Calculated properties

| Formula | Space group | System | measured | Theory | Remark | Result |
|---|---|---|---|---|---|---|
| tetragonal Mg$_3$Sn$_2$O$_5$ | I4/mmm | - | - | DFT-PBE | - | volume 15.1 Å³ per atom |
| orthorhombic Cr$_3$Fe$_2$Si$_3$ | Ibam | - | - | DFT-PBE | - | energy of formation -0.31 eV per atom |
| SnWS3Se | Ima2 | - | - | DFT-r2SCAN | - | density of states within about 0.4 eV of the Fermi level 0.362 states/eV per atom |
| monoclinic In$_3$Ga$_2$AlSb$_6$ | Cm | - | - | HSE03 | - | calculated smallest direct gap 0.455 eV |
| monoclinic W$_3$GeSi$_5$ | Cm | under uniaxial strain of +3% in the [010] direction | - | DFT-r2SCAN | - | longest distance from W to its first shell of neighbours 2.700 Å; mean transverse strain -0.365 % |
| tetragonal Sr$_2$BiTaO$_6$ | P4/mmm | - | - | DFT-PBE | - | lattice constant a 4.277 Å; lattice constant c 8.566 Å; density 7.007 g/cm³; mean distance to the nearest neighbour 2.247 Å |
| C11b NbSi2 | I4/mmm | - | - | DFT-r2SCAN | - | density of states within about 0.2 eV of the Fermi level 0.285 states/eV per atom; mean Fermi velocity 7.329 10⁵ m/s |
| Na2TaNbO6 | Fm-3m | - | - | WC | - | mean electron mass 0.40 electron masses |
| tetragonal In$_2$Fe$_2$CSe | P4mm | - | - | DFT-PBEsol | doubtful | lattice constant c 8.148 Å; longest distance from In to its first shell of neighbours 3.714 Å |
| rhombohedral ordered Sn$_{0.5}$Ge$_{0.25}$Si$_{0.25}$ | R3m | - | - | RPBE | without LO-TO splitting | top optical phonon 318 cm⁻¹ |
| tetragonal YNbO$_4$ | P-4m2 | - | - | DFT-PBE | - | hole mass (harmonic mean over directions) 1.366 m_e |
| monoclinic YGa$_2$AlN$_4$ | P2/m | at the lattice parameters of YSc$_2$AlN$_4$ | - | r2SCANh | - | calculated smallest direct gap 2.168 eV |
| cubic RbTl$_2$Bi | Fm-3m | -0.8% equibiaxial strain in (001) | - | CHGNet 0.3.0 (machine-learned potential) | - | volume 36.0 Å³ per atom |
| hexagonal MoSSe | P-6m2 | - | MoSSe (P3m1): optical gap 1.68 eV (film, 1 layer, photoluminescence) | GW (G0W0 from PBE) | - | calculated band gap 1.04 eV |
| tetragonal Ga$_2$AlSb$_3$ | I-4m2 | - | - | DFT-PBE | - | volume 30.0 Å³ per atom |
| LiAlVP3 | Ama2 | - | - | SCAN | doubtful: it includes the strain energy of another functional's geometry | energy of formation -0.34 eV per atom |
| tetragonal ordered Cs$_{0.5}$Rb$_{0.5}$SnCl$_3$ | P4/mmm | at the lattice parameters of CsRbSn$_2$Br$_6$ | - | DFT-PBE | - | mean distance to the nearest neighbour 3.179 Å; mean distance from the Cl site to its 2 nearest neighbours 2.948 Å |
| B2 CoFe | Pm-3m | -3% biaxial strain in the (001) plane | unstrained CoFe (Pm-3m): volume 11.66 Å³/atom (diffraction) | EAM (force field) | - | volume 11.2 Å³ per atom |
| orthorhombic ScGaAlN$_3$ | Imm2 | +1% equibiaxial strain in (001) | - | DFT-PBE | - | longest distance from Ga to its first shell of neighbours 2.218 Å; strain normal to the (001) plane -0.407 % |
| monoclinic HfSi$_2$O$_6$ | C2 | - | - | DFT-PBE | - | energy of formation -2.99 eV per atom |
| chalcopyrite BeSnAs2 | I-42d | -0.5% uniaxial strain along [110] | - | DFT-PBEsol | - | lattice constant a 5.566 Å; lattice constant c 11.27 Å; density 5.279 g/cm³; mean distance to the nearest neighbour 2.342 Å; shortest distance from As to its first shell of neighbours 2.252 Å; longest distance from As to its first shell of neighbours 2.256 Å |
| tetragonal Zr$_2$PtNiGe$_2$ | P-4m2 | at the lattice parameters of Ti$_2$PtNiGe$_2$ | - | r2SCANh | - | calculated smallest direct gap 1.371 eV |
| monoclinic GeSi$_2$O$_6$ | C2 | under uniaxial strain of -1% in the [100] direction | - | DFT-PBE | - | mean electron mass 0.54 electron masses |
| MnP-type PtGe | - | - | - | DFT-PBE | - | density of states within about 0.4 eV of the Fermi level 0.289 states/eV per atom |